First-principles data

HSE06+D3 gives orthorhombic AsF3 [#40] a theoretical smallest direct gap of 7.125 eV and a median energy of the optical transitions of 11.71 eV.

When MgTe (F-43m) is measured, the band gap is 3.5 eV (quoted in the Experimental column of Table 1). PBE0-1/3 predicts that rhombohedral MgTe [#160] has a theoretical smallest direct gap of 4.497 eV, a shear modulus (Hill average) of 13.52 GPa, a Young's modulus (Hill average) of 36.27 GPa, an elastic constant C11 of 57.88 GPa, an elastic constant C12 of 30.96 GPa and an elastic constant C13 of 25.94 GPa.

As measured, unstrained C4H10N2O4 (P212121) has an optical gap of 5.1 eV (single crystal, UV-vis absorbance and diffuse reflectance edge). DFT-LDA predicts that orthorhombic C4H10N2O4 [#19] (-1.5% biaxial (001) strain at constant perpendicular cell length) has a theoretical smallest direct gap of 4.865 eV.

HSE06+D3(BJ) predicts that SnPt2S3Se3 [P3m1] has a theoretical smallest direct gap of 1.564 eV.

r²SCAN0 gives tetragonal LaLuAl2O6 [#123] a theoretical smallest direct gap of 6.051 eV.

r2SCAN meta-GGA predicts that orthorhombic ordered PbZnS1.5Te0.5 [#38] (pressurized to 3 GPa) has a theoretical smallest direct gap of 1.057 eV.

HSE06 hybrid DFT predicts that a sheet of AgF (+1% biaxial strain in its plane) has a theoretical smallest direct gap of 3.291 eV.

HSE06 hybrid DFT gives trigonal Al2B2P3N [#156] (remark: doubtful) a theoretical smallest direct gap of 0.308 eV.

HSE06 hybrid DFT gives trigonal ordered TiSe0.25Te1.75 [#156] (remark: doubtful: the gap is so narrow that the bands may be crossed or inverted) a theoretical smallest direct gap of 1.058 eV.

DFT-LDA gives monoclinic Zn6S2Se3Te [#6] a theoretical smallest direct gap of 0.760 eV.

HSE06 hybrid DFT gives CdZnGe2As4 [I-4] (-0.8% uniaxial strain along [001]) a theoretical smallest direct gap of 0.712 eV, an energy relative to the unstrained cell of 0.302 meV/atom and a uniaxial stress, positive in tension of -0.498 GPa.

TASK gives trigonal Fr2ZrH6 [#164] a theoretical smallest direct gap of 3.026 eV.

HSEsol predicts that Ga5PAs2Sb2 [I-4m2] has a theoretical smallest direct gap of 0.744 eV and a hole mass (harmonic mean over directions) of 0.115 m_e.

HSE06 hybrid DFT predicts that tetragonal ordered MgS0.5Se0.5 [#122] has a theoretical smallest direct gap of 3.990 eV.

DD-RSH-CAM predicts that rhombohedral NaRb2Ag3BiSb [#160] has a theoretical smallest direct gap of 1.672 eV.

rMGGAC gives post-aragonite CaCO3 (pressurized to 4 GPa) (remark: doubtful: the run may have ended in a false, metastable or unconverged electronic or spin state) a theoretical smallest direct gap of 5.408 eV.